PET-OMAD-S (machine-learned potential) run on cubic Sc3BSn (Pm-3m), same cell size and shape as Sc3BPb finished: longitudinal speed of sound in a polycrystal = 6.138 km/s, transverse speed of sound in a polycrystal = 3.866 km/s, elastic Debye temperature = 468.1 K
PET-OMAD-S (machine-learned potential) run on L12 LaSn3 (Pm-3m) finished: longitudinal speed of sound in a polycrystal = 3.228 km/s, transverse speed of sound in a polycrystal = 1.462 km/s, elastic Debye temperature = 164.4 K [expt.: Debye temperature 205 K (calorimetric, experimental value quoted from Bucher et al.)]
MACE-MPA-0 (machine-learned potential) run on monoclinic ordered AlAs0.5Sb0.5 (Cm), Cm-ordered, unlike-pair fraction 50% finished: longitudinal speed of sound in a polycrystal = 4.970 km/s, transverse speed of sound in a polycrystal = 2.651 km/s, elastic Debye temperature = 296.3 K
PET-OMat-S (machine-learned potential) run on VH2 (Fm-3m), on the lattice of TiH2 finished: longitudinal speed of sound in a polycrystal = 6.195 km/s, transverse speed of sound in a polycrystal = 3.777 km/s, elastic Debye temperature = 642.0 K
PET-OMAD-S (machine-learned potential) run on cubic LaHg3 (Pm-3m) finished: longitudinal speed of sound in a polycrystal = 2.362 km/s, transverse speed of sound in a polycrystal = 1.092 km/s, elastic Debye temperature = 124.4 K
LDA run on galena (PbS) (Fm-3m) finished: longitudinal speed of sound in a polycrystal = 3.749 km/s, transverse speed of sound in a polycrystal = 2.103 km/s, elastic Debye temperature = 238.8 K [expt.: longitudinal speed of sound 3.75 km/s (298 K), transverse speed of sound 1840 m/s (cubic, 298 K), Debye temperature 225 K (cubic NaCl, calorimetric, 3-D Debye fit to heat capacity, 50 K to room temperature)]
LAK run on SrPbO3 (Pm-3m) finished: longitudinal speed of sound in a polycrystal = 5.383 km/s, transverse speed of sound in a polycrystal = 3.037 km/s, elastic Debye temperature = 402.1 K
MACE-MPA-0 (machine-learned potential) run on cubic VMn2Hf (Fm-3m) finished: longitudinal speed of sound in a polycrystal = 5.126 km/s, transverse speed of sound in a polycrystal = 2.522 km/s, elastic Debye temperature = 352.4 K
PET-MAD-S 1.6 (machine-learned potential) run on rock-salt PbSe (Fm-3m) finished: longitudinal speed of sound in a polycrystal = 3.094 km/s, transverse speed of sound in a polycrystal = 1.655 km/s, elastic Debye temperature = 178.0 K [expt.: longitudinal speed of sound 3.2 km/s (300 K, ultrasonic pulse-echo), transverse speed of sound 1760 m/s (NaCl type), Debye temperature 138 K (200 K, calorimetric)]
PET-OMat-S (machine-learned potential) run on purple plague (AuAl2) (Fm-3m), on the lattice of AuGa2 finished: longitudinal speed of sound in a polycrystal = 3.481 km/s, transverse speed of sound in a polycrystal = 1.033 km/s, elastic Debye temperature = 129.5 K [expt.: unstrained AuAl2 (Fm-3m): Debye temperature 192 K (from 197Au recoil-free fraction, Mössbauer recoil-free fraction)]
MACE-MPA-0 (machine-learned potential) run on cubic CoTi2O4 (Fd-3m) finished: longitudinal speed of sound in a polycrystal = 6.923 km/s, transverse speed of sound in a polycrystal = 3.158 km/s, elastic Debye temperature = 475.7 K
PET-OMat-S (machine-learned potential) run on CsCl-type ZnLa finished: longitudinal speed of sound in a polycrystal = 3.247 km/s, transverse speed of sound in a polycrystal = 1.665 km/s, elastic Debye temperature = 186.1 K
MACE-MPA-0 (machine-learned potential) run on Fe5Mn3 (Im-3m) finished: longitudinal speed of sound in a polycrystal = 5.138 km/s, transverse speed of sound in a polycrystal = 3.162 km/s, elastic Debye temperature = 464.3 K
SevenNet-l3i5 (machine-learned potential) run on cubic CuGaAl (F-43m) finished: longitudinal speed of sound in a polycrystal = 4.720 km/s, transverse speed of sound in a polycrystal = 2.091 km/s, elastic Debye temperature = 277.4 K
MACE-MPA-0 (machine-learned potential) run on κ-carbide Fe3AlC finished: longitudinal speed of sound in a polycrystal = 7.559 km/s, transverse speed of sound in a polycrystal = 4.258 km/s, elastic Debye temperature = 643.9 K
r²SCAN run on orthorhombic ordered W0.5Mo0.5 (Cmmm) finished: longitudinal speed of sound in a polycrystal = 5.765 km/s, transverse speed of sound in a polycrystal = 3.119 km/s, elastic Debye temperature = 412.8 K